First-principles data

## MgPbO3 [R3c], under 5 GPa pressure
r2SCAN meta-GGA results
unit cell dimension a: 5.346 Å
c-axis lattice parameter: 14.11 Å
ρ: 7.973 g/cm^3
mean nearest-neighbour distance: 2.045 Å
Pb-site bond length averaged over the 6 nearest neighbours: 2.187 Å

## PdNi3Ge2Si2 [Pm]
DFT (PBE) results
unit cell dimension a: 5.570 Å
b-axis length: 3.324 Å
c-axis lattice parameter: 5.916 Å
ρ: 7.337 g/cm^3
mean nearest-neighbour distance: 2.367 Å
β (conventional cell): 90.07 °

## Nb2Ru4CuAl3 [Amm2], -0.8% biaxial strain in the (010) plane
r2SCAN meta-GGA results
unit cell dimension a: 3.064 Å
b-axis length: 4.303 Å
c-axis lattice parameter: 21.52 Å
ρ: 8.600 g/cm^3
mean nearest-neighbour distance: 2.578 Å
minimum first-shell distance around Ru: 2.552 Å

## MoSiC2 [P3m1], ordering with P3m1 symmetry, 25% of pairs unlike
DFT (PBE) results
unit cell dimension a: 3.120 Å
c-axis lattice parameter: 11.03 Å
ρ: 5.291 g/cm^3
mean nearest-neighbour distance: 1.926 Å

## LiFeNbO4 [Imma]
DFT-LDA results
unit cell dimension a: 5.806 Å
b-axis length: 6.081 Å
c-axis lattice parameter: 8.480 Å
ρ: 4.874 g/cm^3
mean nearest-neighbour distance: 1.976 Å

## In3Al3AsSb5 [Pm]
DFT (PBEsol) results
unit cell dimension a: 7.671 Å
b-axis length: 4.425 Å
c-axis lattice parameter: 10.84 Å
ρ: 5.005 g/cm^3
mean nearest-neighbour distance: 2.656 Å
β (conventional cell): 90.12 °

## CoCu3 [Pmmm]
DFT (PBEsol) results
unit cell dimension a: 2.454 Å
b-axis length: 3.599 Å
c-axis lattice parameter: 5.032 Å
ρ: 9.324 g/cm^3
mean nearest-neighbour distance: 2.454 Å
minimum first-shell distance around Cu: 2.454 Å

## ordered AlP0.5As0.5 [R3m], under 6 GPa pressure
DFT (PBEsol) results
unit cell dimension a: 3.856 Å
c-axis lattice parameter: 18.89 Å
ρ: 3.273 g/cm^3
mean nearest-neighbour distance: 2.342 Å
minimum first-shell distance around P: 2.321 Å
maximum first-shell P–neighbour separation r_max: 2.342 Å

## cubic cobaltosic oxide, under biaxial strain of +2.4% in the (111) plane
DFT (PBEsol) results
unit cell dimension a: 8.038 Å
ρ: 6.168 g/cm^3
mean nearest-neighbour distance: 1.907 Å
minimum first-shell distance around O: 1.903 Å
maximum first-shell O–neighbour separation r_max: 1.927 Å
strain perpendicular to the (111) plane: -2.394 %
experiment: unstrained Co3O4 (cubic, Fd-3m): a = 8.084 Å; unstrained Co3O4 (spinel, Fd-3m): density 6.17 g/cm³ (X-ray density)

## zinc-blende cadmium monosulfide [F-43m]
DFT (PBEsol) results
unit cell dimension a: 5.833 Å
ρ: 4.836 g/cm^3
mean nearest-neighbour distance: 2.526 Å
minimum first-shell distance around Cd: 2.526 Å
maximum first-shell Cd–neighbour separation r_max: 2.526 Å
experiment: a = 5.818 Å, density 4.82 g/cm³ (cubic)

## YV2CoH6 [Amm2]
DFT-LDA results
unit cell dimension a: 4.408 Å
b-axis length: 3.309 Å
c-axis lattice parameter: 10.42 Å
ρ: 5.588 g/cm^3
mean nearest-neighbour distance: 1.709 Å

## Al4HfZrC5 [R3m]
r2SCAN meta-GGA results
unit cell dimension a: 3.328 Å
c-axis lattice parameter: 40.88 Å
ρ: 5.561 g/cm^3
mean nearest-neighbour distance: 2.082 Å
minimum first-shell distance around Zr: 2.361 Å
maximum first-shell Zr–neighbour separation r_max: 2.377 Å

## NiCu9Al2 [P-3m1], under 2.5 GPa pressure
DFT (PBEsol) results
unit cell dimension a: 4.027 Å
c-axis lattice parameter: 9.848 Å
ρ: 8.219 g/cm^3
mean nearest-neighbour distance: 2.438 Å

## ScBP2 [P-3m1]
r2SCAN meta-GGA results
unit cell dimension a: 3.295 Å
c-axis lattice parameter: 12.87 Å
ρ: 3.230 g/cm^3
mean nearest-neighbour distance: 2.255 Å
minimum first-shell distance around B: 1.998 Å
maximum first-shell B–neighbour separation r_max: 1.998 Å

## tungsten sulfide selenide (WSeS), nanosheet
DFT (PBE) results
unit cell dimension a: 5.629 Å
mean nearest-neighbour distance: 2.460 Å
thickness t measured between outermost atomic centres: 3.467 Å
minimum first-shell distance around W: 2.412 Å
maximum first-shell W–neighbour separation r_max: 2.558 Å

## AlB5N4P2 [P3m1]
PBE+D3(BJ) results
unit cell dimension a: 2.682 Å
c-axis lattice parameter: 21.00 Å
ρ: 2.525 g/cm^3
mean nearest-neighbour distance: 1.654 Å

## ordered W0.5Mo0.5O3 [P21/m], under biaxial strain of -1% in the (001) plane
rev-vdW-DF2 results
unit cell dimension a: 3.802 Å
b-axis length: 3.701 Å
c-axis lattice parameter: 14.44 Å
ρ: 6.144 g/cm^3
mean nearest-neighbour distance: 1.786 Å
minimum first-shell distance around W: 1.707 Å

## Pb2ZrNbO6 [P4/mmm], +1.5% uniaxial deformation along [110]
DFT (PBEsol) results
unit cell dimension a: 4.106 Å
c-axis lattice parameter: 8.165 Å
ρ: 8.380 g/cm^3
mean nearest-neighbour distance: 2.195 Å
minimum first-shell distance around Nb: 1.983 Å
maximum first-shell Nb–neighbour separation r_max: 2.053 Å

## Ca2MnCoO6 [P4/mmm]
DFT (PBEsol) results
unit cell dimension a: 5.276 Å
c-axis lattice parameter: 3.657 Å
ρ: 4.731 g/cm^3
mean nearest-neighbour distance: 1.998 Å

## AgAu3O8 [Amm2]
rev-vdW-DF2 results
unit cell dimension a: 10.63 Å
b-axis length: 3.091 Å
c-axis lattice parameter: 9.699 Å
ρ: 8.618 g/cm^3
mean nearest-neighbour distance: 2.003 Å

## Al2NP [P-4m2], +0.8% biaxial strain in the (110) plane
DFT (PBE) results
unit cell dimension a: 3.504 Å
c-axis lattice parameter: 4.954 Å
ρ: 2.701 g/cm^3
mean nearest-neighbour distance: 2.081 Å
minimum first-shell distance around N: 2.005 Å
maximum first-shell N–neighbour separation r_max: 2.005 Å

## SmLaSb2Te2 [P4mm]
DFT (PBEsol) results
unit cell dimension a: 4.341 Å
c-axis lattice parameter: 9.301 Å
ρ: 7.467 g/cm^3
mean nearest-neighbour distance: 3.140 Å
minimum first-shell distance around La: 3.189 Å
maximum first-shell La–neighbour separation r_max: 3.402 Å

## TiTaW2 [P-3m1], +1% uniaxial deformation along [11-20]
DFT (PBEsol) results
unit cell dimension a: 4.497 Å
c-axis lattice parameter: 10.99 Å
ρ: 15.33 g/cm^3
mean nearest-neighbour distance: 2.702 Å
minimum first-shell distance around Ta: 2.696 Å
maximum first-shell Ta–neighbour separation r_max: 3.188 Å

## ordered PtGe0.125Si0.875 [Pm]
DFT (PBE) results
unit cell dimension a: 6.024 Å
b-axis length: 3.636 Å
c-axis lattice parameter: 11.37 Å
ρ: 12.20 g/cm^3
mean nearest-neighbour distance: 2.442 Å
β (conventional cell): 90.13 °